Computed values

r²SCAN run on Ta₂TiO₆ (P4₂/mnm, tetragonal) finished: formation enthalpy = -3.04 eV atom⁻¹
r²SCAN run on Nb₅Se₂Sb₂ (I4/m, tetragonal), random mixed crystal finished: formation enthalpy = -0.57 eV atom⁻¹
r²SCAN run on fluorite-type Sn₂Pt (Fm3̄m, cubic) finished: formation enthalpy = -0.44 eV atom⁻¹
r²SCAN run on α-cristobalite SiO₂ finished: formation enthalpy = -3.02 eV atom⁻¹ [observed: formation enthalpy -908.3 kJ/mol (298 K)]
r2SCAN+rVV10 run on ZnKSb (P6₃/mmc, hexagonal) finished: formation enthalpy = -0.50 eV atom⁻¹
r2SCAN+rVV10 run on Bi2S0.312Se2.688 (Pnma), random alloy finished: formation enthalpy = -0.43 eV atom⁻¹
r²SCAN run on Hf3CN2 (Immm) finished: formation enthalpy = -1.68 eV atom⁻¹
r²SCAN run on Hf0.233Mg0.767Rh (Pm-3m), random alloy finished: formation enthalpy = -0.71 eV atom⁻¹
r²SCAN run on Ca3Pd4As4 (Immm) finished: formation enthalpy = -0.94 eV atom⁻¹
r²SCAN run on (La₀.₁₀₄Lu₀.₈₉₆)₂O₃ (Ia3̄, cubic), random mixed crystal finished: formation enthalpy = -3.82 eV atom⁻¹
r²SCAN run on SrZr₀.₂₅Hf₀.₇₅O₃ (Pnma, orthorhombic), random mixed crystal finished: formation enthalpy = -3.64 eV atom⁻¹
r2SCAN+rVV10 run on CdZnSe (Cd fraction 0.743) (F4̄3m, cubic), random mixed crystal finished: formation enthalpy = -0.74 eV atom⁻¹
r²SCAN run on Ni₃Ge₀.₂₅Ga₀.₇₅ (Pm3̄m, cubic), random mixed crystal finished: formation enthalpy = -0.27 eV atom⁻¹
r²SCAN run on ZrO1.938Te0.062 (P21/c), random alloy (remark: The cell didn't keep the structure that is given, since its atoms moved up to 0.9 Å from their sites, so its values are those of a distorted form) finished: formation enthalpy = -3.55 eV atom⁻¹
r²SCAN run on V₀.₇₅Cr₀.₂₅B₂ (P6/mmm, hexagonal), random mixed crystal finished: formation enthalpy = -0.66 eV atom⁻¹
r²SCAN run on LaIn₀.₆₂₅Sc₀.₃₇₅O₃ (Pnma, orthorhombic), random mixed crystal finished: formation enthalpy = -3.19 eV atom⁻¹
r²SCAN run on AlGaN (Al fraction 0.367) (P6₃mc, hexagonal), random mixed crystal finished: formation enthalpy = -1.01 eV atom⁻¹
r²SCAN run on Ni₃Ge₀.₂₅Sn₀.₇₅ (Pm3̄m, cubic), random mixed crystal finished: formation enthalpy = -0.15 eV atom⁻¹
r2SCAN+rVV10 run on Sc₂Te₀.₇₅Se₂.₂₅ (Fddd, orthorhombic), random mixed crystal finished: formation enthalpy = -1.83 eV atom⁻¹
r²SCAN run on Zn₂YbAs₂ (P3̄m1, trigonal) finished: formation enthalpy = -0.80 eV atom⁻¹
r²SCAN run on Ba₂Si₅N₈ (Pmn2₁, orthorhombic) finished: formation enthalpy = -1.37 eV atom⁻¹
r²SCAN run on Cd0.893Mg0.107SiAs2 (I-42d), random alloy finished: formation enthalpy = -0.23 eV atom⁻¹
r2SCAN+rVV10 run on Nb(Se₀.₂₅S₀.₇₅)₂ (P6₃/mmc, hexagonal), random mixed crystal finished: formation enthalpy = -1.17 eV atom⁻¹
r²SCAN run on GaAl3O6 (R-3) finished: formation enthalpy = -2.99 eV atom⁻¹
r2SCAN+rVV10 run on NbKH₂Cl₈ (P1̄, triclinic) finished: formation enthalpy = -1.40 eV atom⁻¹
r²SCAN run on SnCrGaO₆ (P4₂nm, tetragonal) finished: formation enthalpy = -1.82 eV atom⁻¹
r2SCAN+rVV10 run on Ac₂GeAt₂ (R3̄m, rhombohedral) finished: formation enthalpy = -1.32 eV atom⁻¹
r2SCAN+rVV10 run on moncheite (PtTe₂) finished: formation enthalpy = -0.43 eV atom⁻¹ [observed: formation enthalpy -81 kJ/mol (powder, 298.15 K, calorimetry)]
r²SCAN run on SrHf₀.₂₅Ru₀.₇₅O₃ (I4/mcm, tetragonal), random mixed crystal (remark: The cell didn't keep the structure that is given, since the atoms of one kind of site moved 0.23 Å together, so its values are those of a distorted form) finished: formation enthalpy = -2.45 eV atom⁻¹
r²SCAN run on TiP-type ZrP finished: formation enthalpy = -1.56 eV atom⁻¹
r²SCAN run on Sc₀.₇₅Ta₀.₂₅CoGe (Pnma, orthorhombic), random mixed crystal finished: formation enthalpy = -0.59 eV atom⁻¹
r2SCAN+rVV10 run on Cd₀.₆₃₉Pb₀.₃₆₁Se (P6₃mc, hexagonal), random mixed crystal (remark: The cell didn't keep the structure that is given, since its atoms moved up to 1.8 Å from their sites, so its values are those of a distorted form) finished: formation enthalpy = -0.60 eV atom⁻¹